crystal, symmetry, system, theory, remark, result, lab value
Mg₂Zn₃S₄Se, No. 119, -, MACE-MPA-0+D3(BJ) (machine-learned potential), -, wavenumber of the lowest-lying optical phonon at the Brillouin zone centre (negative if imaginary) 53.33 cm-1, -
intermetallic LiMoOsAl, No. 216, "(001) biaxial strain, ε = -1.2%", LDA, -, volume 13.3 A^3/atom, -
Mo2NbRu2Cu, P4mm, -, BEEF-vdW, -, average DOS within approximately ±0.2 eV of the Fermi level 1.077 states/eV per atom, -
CsRb₂InBr₃Cl, No. 6, "(001) biaxial strain, ε = -1.6%", sX-LDA, -, computed band gap 3.64 eV, -
intermetallic CuAl₃, No. 129, -, PET-OMat-S (machine-learned potential), -, volume 14.9 A^3/atom, -
intermetallic ZrAu₃, No. 194, -, PET-MAD-S 1.6 (machine-learned potential), without LO-TO splitting, highest optical phonon frequency at Γ 176 cm-1, -
CuPt-ordered GaAlAs₂, No. 160, "(0001) biaxial strain, ε = +0.75%", HSE12s, -, computed minimum direct energy gap 1.674 eV, -
gallium aluminum nitride GaAlN₂, No. 8, -, GW (G₀W₀@PBEsol), -, computed minimum direct energy gap 4.349 eV, -
zirconium gallium carbide Zr₂GaC, No. 166, -, WC, -, volume 16.5 A^3/atom, -
gallium aluminum arsenide GaAl₄As₅, No. 82, -, MACE-MPA-0 (machine-learned potential), without LO-TO splitting, highest optical phonon frequency at Γ 330 cm-1, -
barium calcium platinum nitride BaCaPt₂N₂, No. 115, -, LDA, -, ΔH_f -0.90 eV/atom, -
CuCNS, No. 186, -, SevenNet-0 (machine-learned potential), -, volume 17.5 A^3/atom, CuCNS (Pbca): volume = 16.53 Å³/atom (diffraction)
CuAgZnSiTe4, I-4, -, HISS, -, computed minimum direct energy gap 1.321 eV, -
SiGeCl₄, No. 31, -, HISS, -, computed minimum direct energy gap 3.264 eV, -
Be₄Se₃O, No. 215, -, LDA, -, "harmonic mean of the directional hole effective masses 0.457 m_0; energy of mixing ΔE_mix (reference states: BeSe and BeO, both in space group F4̄3m) 253.3 meV per atom", -
platinum zinc boride Pt₂ZnB, No. 74, -, PBEsol, -, computed band gap 0.00 eV, -
silver copper scandium selenide AgCuSc₂Se₄, No. 121, -, HISS+SOC, -, computed band gap 2.69 eV, -
Ni2B, I4/mcm, -, LDA, -, average DOS within approximately ±0.2 eV of the Fermi level 0.607 states/eV per atom, -
hafnium molybdenum sulfide HfMoS₄, No. 6, -, optB88-vdW, -, volume 19.9 A^3/atom, -
GaAl₂B₂P₅, No. 160, -, PBEsol, -, elastic constant C13 53.42 GPa; elastic constant C33 252.3 GPa; elastic constant C44 50.81 GPa; Poisson's ratio (Voigt–Reuss–Hill average) 0.251; Vickers hardness predicted by an empirical model 9.351 GPa; isotropic aggregate V_P 7.892 km/s, -
magnesium beryllium cadmium sulfide Mg₂BeCdS₄, No. 160, -, r2SCAN0, -, computed band gap 4.24 eV, -
rock-salt ZnO, -, "uniaxial strain ∥ [111]: -1.5%, transverse dimensions constant", PBEsol+D4, -, ε_s 23.0, "unstrained ZnO (P63mc): static permittivity = 9 (300 K, bulk material)"
Cd₄S₂TeSe, No. 119, -, LAK, -, ΔH_f -0.62 eV/atom, -
Mg₆Te₅S, No. 157, -, PET-OMat-S (machine-learned potential), -, volume 32.3 A^3/atom, -